Computed values

Crystal; Symmetry; Functional; Bulk modulus B [GPa]; measured
CuTcO4; P3121; r²SCAN+U+rVV10; 15; -
Fe22GaB6; F-43m; r²SCAN; 184; -
O13 W4; #1; r²SCAN; 104; -
Cu1 O4 Tm1 Zn2; #164; r²SCAN; 140; -
Fe11 O32 P8 Ti1; #2; r²SCAN+U; 97; -
Ge1 Pt1 Sr2; #38; r²SCAN+rVV10; 48; -
F22 Kr1 Nb4; #1; r²SCAN+rVV10; 15; -
Li1 Ni2 Si1; #225; r²SCAN; 166; -
thallium bismuth disulfide (TlBiS2); #166; r²SCAN+rVV10; 49; bulk modulus = 37.65 GPa (powder, equation of state under pressure)
Li17 Na1 O9; #44; r²SCAN; 82; -
Pd1 S1 Se1; #4; r²SCAN+rVV10; 44; -
Ir1 Sc1 Sr1; #129; r²SCAN; 53; -
MnNi8Ga7; Pmmm; r²SCAN; 172; -
In2 O5 Si1; #2; r²SCAN; 133; -
Ru1 Te1 Zr1; #62; r²SCAN; 164; -
Au1 La2 Si2; #12; r²SCAN; 77; -
arsenic(III) selenide (As2Se3); #33; r²SCAN+D4; 15; As2Se3 (amorphous): bulk modulus = 14.038 GPa (298 K, isothermal, ultrasonic interferometry)
ZnAlON; P41; r²SCAN; 151; -
Rh1 Sn2 Y3; #62; r²SCAN; 72; -
Bi2Fe4O9; Pbam; r²SCAN; 89; bulk modulus = 74 GPa (X-ray diffraction in a diamond anvil cell)
Co6 Ga5 Zn1; #164; r²SCAN; 166; -
Ba3 Na1 S4 Si1 Sr1; #82; r²SCAN; 38; -
C4 Ta1 Ti3; #12; r²SCAN; 281; -
aluminium(I) oxide (Al2O); #164; r²SCAN+rVV10; 127; -